DFT results

BaCuSi2O6 in #69 by DFT-r2SCAN => calculated minimum direct band gap 1.91 eV
Na2Ca2(CO3)3 in #38 by DFT-HSE06 => calculated minimum direct band gap 6.57 eV, mass per unit volume 2.60 g/cm^3, E_hull (compound itself excluded from the hull) -8 meV atom⁻¹ [experiment: optical gap = 6.05 eV (powder, UV cutoff edge in diffuse reflectance), density = 2.629 g/cm³ (shortite, 293 K)]
KTcO(AsO4) in #15 by DFT-PBEsol => μ_0M (PBEsol) 0.00 T
Mn2Co2N in P4/mmm by DFT-r2SCAN => volume 11.4 Å³ per atom
Be2MnF6 in #15 by r2SCAN+U+rVV10 (remark: the magnetic order is undecided) => maximum local magnetic moment 4.18 μB, magnetization 0.56 T, energy by which FM order is favored over the best competing order 0.0 meV per magnetic atom
TaO2F in #152 by DD-r2SCANH with spin-orbit coupling => calculated bandgap 5.83 eV [experiment: TaO2F (Pm-3m): optical gap = 4.1 eV (powder, diffuse reflectance)]
Pb2CuO2Cl2 in I4/mmm by r2SCAN+rVV10 => magnetic moment per atom 0.00 Bohr magnetons per atom
Ca3PN in Pm-3m by r2SCAN+rVV10 => mass per unit volume 2.67 g/cm^3, E_hull (compound itself excluded from the hull) 27 meV atom⁻¹, energy of cohesion 4.25 eV per atom
Co2As2O5 in #5 by a study of an altermagnet's splitting in HSE06 (with r2SCAN+U's k-mesh correction) => mean altermagnetic spin-splitting energy calculated with the HSE06 hybrid functional 0.064 eV
YMg2Si in Cmcm by DFT-PBE => mass per unit volume 3.09 g/cm^3, E_hull (compound itself excluded from the hull) 160 meV atom⁻¹, energy of cohesion 3.24 eV per atom, electronic density of states at the Fermi level N(EF) 0.84 per eV per atom
Ni3Sn-type La3Al by DFT-r2SCAN => volume 30.9 Å³ per atom
Li2GdAu4 in #139 by DFT-PBEsol => mass per unit volume 12.66 g/cm^3, electronic density of states at the Fermi level N(EF) 0.46 per eV per atom